ScGa2B3N6 [Cm, monoclinic] by RPBE -> computed VBM–CBM gap 2.6 eV
TaIrCoAl [P4mm, tetragonal] by PBEsol -> D(E) averaged from about 0.2 eV below to about 0.2 eV above E_F 0.600 states/eV per atom, orientationally averaged unscreened plasma frequency 5.416 eV, basal-plane Drude plasma energy ħω_p 5.263 eV, (ρλ)_avg over directions 9.025 10⁻¹⁶ Ω m², (ρλ)_ab 9.026 10⁻¹⁶ Ω m², ρ_0 × λ (∥ c) 9.023 10⁻¹⁶ Ω m²
WSeTe, two-dimensional (2D) nanosheet, both in-plane lattice constants changed by +2% by HSE06@PBE -> computed VBM–CBM gap 1.6 eV
WMoO6 [P4/mmm], at 7.5 GPa by PBEsol -> D(E) averaged from about 0.2 eV below to about 0.2 eV above E_F 0.076 states/eV per atom
2H-silicon carbide, +2.4% [1-100] uniaxial strain by PBEsol -> lattice parameter a 3.130 Å, length of lattice vector c 5.040 Å, D_calc 3.160 g/cm³, mean NN distance 1.893 Å, shortest C–X distance (X in the first shell) 1.893 Å, longest center-to-vertex distance in the C coordination polyhedron 1.910 Å; vs experiment: unstrained SiC (2H wurtzite, P63mc): density = 3.2 g/cm³ (single crystal, X-ray density, X-ray diffraction); unstrained SiC (α, wurtzite, P63mc): a = 3.081, c = 5.039 Å
chalcopyrite copper aluminum disulfide [I-42d, tetragonal] by PBEsol -> atomic volume 18 Å3/atom; vs experiment: volume = 18.57 Å³/atom (diffraction)
SiO2 (silica) [I4/mmm, tetragonal], (001)-plane biaxial strain: +1% by r²SCAN -> lattice strain Δd/d_0 of the (001) planes -0.903 %
LaRu3Si2 [P6/mmm, hexagonal] by r²SCAN -> D(E) averaged from about 0.2 eV below to about 0.2 eV above E_F 0.750 states/eV per atom
cubic SrRuO3 [Pm-3m], at 10 GPa by PBE -> D(E) averaged from about 0.2 eV below to about 0.2 eV above E_F 0.520 states/eV per atom, spin polarization P close to the Fermi level 4.44 %, highest spin magnetic moment among all atomic sites 1.041 Bohr magnetons; vs experiment: SrRuO3 (perovskite, Pnma) at ambient pressure: ordered moment = 1.4 μB (for Ru, neutron diffraction)
SnSiO4 [I4_1md, tetragonal] by PBE (remark: doubtful: it includes the strain energy of another functional's geometry) -> formation energy from the elements -1.8 eV per atom
MoSSe [P-6m2, hexagonal], uniaxially strained by -2.4% along [1-100], zero transverse strain by LDA -> computed VBM–CBM gap 0.7 eV; vs experiment: MoSSe (Janus 1H monolayer, P3m1): optical gap = 1.75 eV (monolayer, 77 K, photoluminescence)
Sc4GaN5 [C2/m, monoclinic], biaxially strained by +2% in the (100) plane, cell otherwise fixed by PBE (remark: doubtful) -> ΔE vs. the undeformed cell 12.65 meV/atom
Pd2AgLi [Fm-3m, cubic] by LDA -> Fermi-surface average of v_F 3.282 10⁵ m/s
PdTe2 [P-3m1], +2.25% shear strain between [1-100] and [0001] by optB88-vdW -> D(E) averaged from about 0.2 eV below to about 0.2 eV above E_F 0.530 states/eV per atom, ΔE vs. the undeformed cell -0.365 meV/atom, τ_shear 0.196 GPa
BePb2S2Se [P3m1, trigonal], at the lattice parameters of BeCd2S2Se by r²SCAN -> mean NN distance 2.350 Å, mean bond length between the Pb site and its 4 nearest neighbours 2.654 Å
La2MnSi3 [P6/mmm] by PBE -> atomic volume 22 Å3/atom
Hf3NbO8 [Pmm2, orthorhombic], -1.5% [001] uniaxial strain by PBE -> longest center-to-vertex distance in the Nb coordination polyhedron 2.048 Å, average transverse strain 0.153 %
La2NiZnO6 [R-3, rhombohedral], -1.5% [0001] uniaxial strain by PBEsol -> min. optical phonon freq. at Γ (imag. as negative) 98.23 cm^-1
SnSi3 [P3m1, trigonal], +2.4% [1-100] uniaxial strain by PBEsol -> computed VBM–CBM gap 0.0 eV
CrTe2 (chromium ditelluride) [Pa-3, cubic] by LDA (remark: doubtful: differences from other cells or methods may come from unequal k-meshes, smearings or other settings) -> spin polarization P close to the Fermi level -19.49 %
NbSSe, two-dimensional (2D) nanosheet by PBEsol -> D(E) averaged from about 0.2 eV below to about 0.2 eV above E_F 0.671 states/eV per atom
InGaP2 [R-3m, rhombohedral] by PET-OMAD-S (machine-learned potential) -> formation energy from the elements 0.0 eV per atom
WSO6 [P4212] by PBEsol -> conduction-band effective mass 1.02 m₀
Li2TaNbS6 [R3, rhombohedral], (0001)-plane biaxial strain: +2% by PBE -> min. optical phonon freq. at Γ (imag. as negative) 64.34 cm^-1